Computed values

Within hybrid DFT (HSE06), c-boron phosphide is found to have a calculated direct gap E_g,dir of 4.369 eV. Experiment gives BP (F-43m) a smallest direct gap of 4.25 eV (film, photo- and electroreflectance).